DFT results

compound; space group; system; theory; remark; result; expt.
BaPdI4O12; P1, triclinic; -; revPBE; it relaxed far from the starting structure; enthalpy of formation -0.53 eV atom⁻¹; -
B2 PdSc; -; -; revPBE+D3; -; volume 17.1 Å^3/atom; volume = 17.69 Å³/atom (diffraction)
zinc blende SiC; -; -; BLYP; of the electrons alone, at long wavelengths; "RI 2.60; double refraction 0.000"; "refractive index = 2.63 (β, at 589 nm); SiC (phase not stated): size of the birefringence = 0.043 (single crystal, at 589 nm)"
Sc5Ga3; P63/mcm; -; r2SCANh; -; net magnetization 0.00 μ_B/atom; -
MgNb2O6; Pbcn; on the r2SCAN+rVV10 structure; r²SCAN; of the electrons alone, at long wavelengths; "RI 2.14; double refraction 0.201"; -
InI; Cmcm; -; optB88-vdW; -; calculated smallest direct band-gap energy E_g,dir 1.38 eV; -
Ir; -; -; LDA; -; "shear modulus (isotropic average) 251 GPa; polycrystalline Young's modulus E 625 GPa; ν (polycrystalline) 0.245; single-crystal elastic constant C11 673 GPa; single-crystal elastic constant C12 275 GPa; single-crystal elastic constant C13 275 GPa"; shear modulus = 210 GPa (fcc, 298 K, annealed), Young's modulus = 520 GPa (fcc), Poisson's ratio = 0.26, C11 = 580 GPa (single crystal, 300 K), C12 = 242 GPa (single crystal, 300 K)
CoF2; P42/mnm; -; PBEsol; -; "single-crystal elastic constant C33 206 GPa; single-crystal elastic constant C44 36.4 GPa; single-crystal elastic constant C66 84.9 GPa"; -
K2O2; Cmce; -; PBE+D3; -; "a-axis lattice constant 6.739 angstrom; cell parameter along the b axis 6.958 angstrom; c-axis lattice parameter 6.445 angstrom"; a = 6.736, b = 7.001, c = 6.479 Å (diffraction, on the paper's own axes)
InNbO4; P2/c; -; rev-vdW-DF2; -; "single-crystal elastic constant C33 270 GPa; single-crystal elastic constant C44 66.7 GPa; single-crystal elastic constant C66 56.8 GPa"; -
KV4O10; Cmcm; -; LAK; -; enthalpy of formation -2.59 eV atom⁻¹; -
Pb5S2I6; C2/m; -; revTPSS; -; calculated smallest direct band-gap energy E_g,dir 1.88 eV; optical gap = 2.0 eV (single crystal, 298 K, approximate value, reflectance)
mullite-type Fe4Bi2O9; -; -; HSE06+D3; "D3 may have made this false; in its own antiferromagnetic order"; net magnetization 0.00 μ_B/atom; -
Cs2MgGe3Se8; P212121; -; revPBE; it relaxed far from the starting structure; volume 39.1 Å^3/atom; volume = 30.95 Å³/atom (293 K, diffraction)
olivine-type Al2BeO4; -; -; HSEsol; -; electronic contribution to the dielectric constant 2.97; -
rock-salt NbC; Fm-3m; -; HSEsol; -; Θ_D 816 K; Debye temperature = 761 K (calorimetric, per gram-atom basis, average or preferred value, low-temperature heat capacity)